First-principles data

[r2SCAN+rVV10] TlBiGeS₄ (P2₁/c, #14): cell volume per atom = 25.5 Å^3/atom
[DFT (r2SCAN)] NaCuFe₂Se₄ (Cm, #8): largest site-resolved magnetic moment = 3.41 μ_B, volume magnetization μ_0M = 0.00 T, energy advantage of parallel spin alignment over the best alternative arrangement = -390 meV per magnetic atom
[r2SCANh] LuAuO₂ (P6₃/mmc, #194): net magnetization = 0.00 μ_B/atom
[optB86b-vdW] YOCl (I4/mmm): calculated difference between the minimum direct gap and the fundamental band gap of the freestanding monolayer = 0.02 eV, ionisation energy of a free-standing layer = 7.37 eV, vacuum potential step across an isolated monolayer = 0.00 eV, calculated band gap shift of the free-standing single layer relative to the bulk = 0.22 eV, isolated-layer net areal moment density m/A = 0 μB per nm²
[DFT (r2SCAN)] NaCrVF₆ (R3, #146): formation energy per atom = -3.07 eV/atom
[r2SCAN with spin-orbit coupling] AgHgSbSe₂S (Cmc2₁, #36): Rashba coupling strength α_R at the bottom of the conduction band in r2SCAN = 0.68 eV Å, proportion of conduction band edge spin polarization along one axis, r2SCAN meta-GGA = 99 %, r2SCAN overall share of conduction-band-edge spins along a single axis = 98 %, valley splitting at the valence band maximum (r2SCAN) = 0.000 meV
[DFT (r2SCAN)] CrNiSi (Pnma), no spin: ρ = 6.76 g/cm³, E_coh = 4.48 eV/atom, density of states at the Fermi level = 1.12 per eV per atom
[hybrid DFT (HSE06)] Th(AsO₄)Cl (Cmcm, #63): calculated electronic band gap = 5.54 eV
[DFT (PBE)] C15 LaNi₂ (Fd3̄m, #227): cell volume per atom = 16.7 Å^3/atom [measured: volume = 16.56 Å³/atom (diffraction)]
[r2SCAN+U+rVV10] Mn₂O₃(OH) (P2₁, #4): maximum spin polarization of the current over all directions = 0.0 %, largest altermagnetic band splitting = 0.00 eV, average altermagnetic spin splitting = 0.000 eV, stabilization energy of the best altermagnetic state over the best non-altermagnetic state = -83.5 meV per magnetic atom
[PBE linear response] Fe3Pt (P4/mbm), transition: Curie: linear-response Curie–Weiss temperature Θ_CW = 867 K, width of the magnon spectrum calculated by linear response = 307 meV
[DFT (r2SCAN)] PbMnO₃ (lead manganite) (Pnnm, #58): ρ = 7.61 g/cm³, energy relative to the most stable decomposition products = 106 meV atom⁻¹, E_coh = 4.58 eV/atom